DFT results

cubic BaNbS3 in #221 ((001) in-plane biaxial strain of +1%) was studied in DFT (r2SCAN), where its ρ_calc equals 4.613 g/cm^3, its mean nearest-neighbor separation equals 2.644 Å, its shortest S–neighbor distance in the first coordination shell equals 2.421 Å, its longest S–X distance (X = first-shell neighbor) equals 2.463 Å and its lattice strain perpendicular to the (001) planes equals -0.721 %.
tetragonal InPt2SbTi2 in #122 was studied in MACE-MPA-0 (machine-learned potential), where its wavenumber of the lowest-lying optical phonon at the Brillouin zone centre (negative if imaginary) equals 83.41 1/cm.
orthorhombic Br2I2Ti in #65 (+3.6% shear deformation between [001] and [100]) was studied in HSE06+D3, where its mean nearest-neighbor separation equals 2.553 Å, its shortest Ti–neighbor distance in the first coordination shell equals 2.394 Å and its longest Ti–X distance (X = first-shell neighbor) equals 2.394 Å.
rhombohedral Ag3S3TaTe in #160 was studied in DFT (PBEsol), where its ρ_calc equals 5.548 g/cm^3, its mean nearest-neighbor separation equals 2.432 Å, its cell parameter a equals 8.747 Å, its lattice constant c equals 9.869 Å and its average Ag-site bond length (6 nearest neighbors) equals 2.712 Å.
trigonal Cu2GeS4Sr in #154 was studied in DFT (PBEsol) (remark: doubtful: two programs disagree under PBEsol), where its extinction coefficient at 589 nm equals 0.835.
Within DFT (PBEsol), CsInTe in Cmcm is found to have a ΔEf of -0.66 eV per atom.
Within DFT (r2SCAN), Cs3In3P2 in R-3m is found to have a volume of 33.7 Å3/atom.
fergusonite LuNbO4 in C2/c (+2% uniaxial strain along [010]) was studied in hybrid DFT (HSE06), where its cell parameter a equals 6.957 Å, its b lattice parameter equals 11.08 Å, its lattice constant c equals 5.019 Å, its ρ_calc equals 7.636 g/cm^3, its mean nearest-neighbor separation equals 1.935 Å and its shortest O–neighbor distance in the first coordination shell equals 1.843 Å. When LuNbO4 (C2/c) is measured, a = 6.981, b = 10.827, c = 5.041 Å (single crystal, single-crystal X-ray diffraction, on the paper's own axes).
Within DFT (r2SCAN), orthorhombic ordered Si0.5Ge0.5 in #51 is found to have an energy relative to the ordered P4322 structure of -0.018 meV/atom.
SrTa4O11 in P6322 (at 4 GPa) was studied in hybrid DFT (HSE06), where its relative volume variation equals -2.027 %.
Within rVV10, GaNBr in C2/m (remark: without LO-TO splitting) is found to have a top zone-centre optical mode of 2313 1/cm.
monoclinic Au6Sn5 in #15 (+1.5% equibiaxial strain in (001), other strain components zero) was studied in hybrid DFT (HSE06), where its calculated VBM–CBM gap equals 0.00 eV.
Within LAK, AlB2-type B2Cr (ε_[0001] = -1%, uniaxial) is found to have a magnetic moment per atom of 0.00 μB/atom.
Within DFT (PBEsol), tetragonal CdCuSe4Ti in #82 is found to have a ΔEf of -0.47 eV per atom.
Within WC, tetragonal Ni2Sb2Zr in #139 is found to have a volume of 18.1 Å3/atom.
Mn3C in Pnma was studied in MACE-MPA-0 (machine-learned potential), where its ΔEf equals -0.16 eV per atom. In experiments on it, the formation enthalpy is -15.062 kJ/mol (298 K).
Pb3Sn2HgS6 in C2/m was studied in DFT (r2SCAN) (remark: without LO-TO splitting), where its top zone-centre optical mode equals 259 1/cm.
Within N12, monoclinic Al4As3Ga2P3 in #8 (remark: doubtful: it includes the strain energy of another functional's geometry) is found to have a ΔEf of -0.40 eV per atom.
Within PBEsol+SOC, EuFCl in P4/nmm (+2% uniaxial strain along [001], other dimensions held) is found to have a magnetic moment per atom of 2.32 μB/atom.
Within TASK, trigonal O2Pu2Te in #164 (remark: doubtful) is found to have an electronic density of states near the Fermi level (within about 0.2 eV) of 1.378 states/eV per atom and a spin polarisation in the vicinity of the Fermi level of 100 %.
monoclinic ordered HgS0.4Se0.4Te0.2 in #12 (lattice fixed to that of Pb5S2Se2Te) was studied in DFT (PBEsol) (remark: doubtful: a control may not isolate what it is meant to, or may not be quite as described), where its electronic density of states near the Fermi level (within about 0.2 eV) equals 0.222 states/eV per atom.
monoclinic C28H10F8Se4 in #14 (lattice fixed to that of C28H10F8S4) was studied in optB88-vdW (remark: doubtful: the result may owe much to the strain of another method's geometry), where its electron effective mass equals 3.57 m₀.
cubic Au2In3Zn in #224 (lattice fixed to that of Au2Al3Zn) was studied in HSE12s, where its B0 equals 207 GPa.
Within LAK, cubic Au2CuSn in #225 is found to have an electronic density of states near the Fermi level (within about 0.2 eV) of 0.256 states/eV per atom and a mean Fermi velocity ⟨vF⟩ of 9.423 10⁵ m/s.